First-principles data

We ran rSCAN on Ir₂PdZnB₂ in Cc and found that its D(E) averaged from about 0.4 eV below to about 0.4 eV above EF is 0.261 states/eV per atom.
When a neutral Ti-site vacancy (V_Ti) (site 4 of 6) in ordered Zr₀.₄Ti₀.₆ in Cm (supercell of 30 atoms, under titanium-rich conditions) is calculated with r2SCAN+rVV10 (remark: doubtful: it includes the strain energy of another functional's geometry), the E_f is 2.0 eV.
We ran PBE on a (110) film of Hf2PtCu (about 9 Å thick, with Au for the outermost Cu) and found that its D(E) averaged from about 0.2 eV below to about 0.2 eV above EF is 0.848 states/eV per atom.
When δ1-MoN(112̄0) surface (film thickness 4.3 Å) is calculated with r2SCAN, the D(E) averaged from about 0.2 eV below to about 0.2 eV above EF is 0.712 states/eV per atom.
We ran PET-OMAD-S (machine-learned potential) on Hf₅Zr₂N₇ in R3̄m and found that its ΔEf is -2.0 eV/atom.
In the lab, TaNO (C2/m) shows an optical gap of 2.15 eV (roughly, at an unstated temperature). We ran PBE on gamma-TaNO and found that its theoretical band-gap energy is 2.3 eV.
We ran PBEsol+D3(BJ) on ordered ZnS₀.₅Se₀.₅(112̄0) surface in P3m1 (film thickness 7.9 Å) (remark: doubtful: it includes the strain energy of another functional's geometry) and found that its surface energy per unit area is 0.7 J/m2.
We ran PBE+U on MnNiF4 in Cmmm and found that its theoretical HOMO-LUMO gap is 3.011 eV.
When ScGa₂AlO₆ in R3 is calculated with HSE06, the theoretical band-gap energy is 5.5 eV.
We ran LDA on Hg₂AsI in R3m and found that its softest optical mode frequency at q = 0 (negative if unstable) is 17.58 cm⁻¹.
When a neutral Se-site vacancy (V_Se) (next to 3 Mo) in NbMoSe₄ in P6̄m2 (24-atom simulation cell, with respect to the elemental phases) is calculated with PBE+D3(BJ), the E_f is 3.4 eV.
When TiMo(010) surface in Cmmm (film thickness 13.9 Å) is calculated with LDA, the D(E) averaged from about 0.2 eV below to about 0.2 eV above EF is 1.176 states/eV per atom.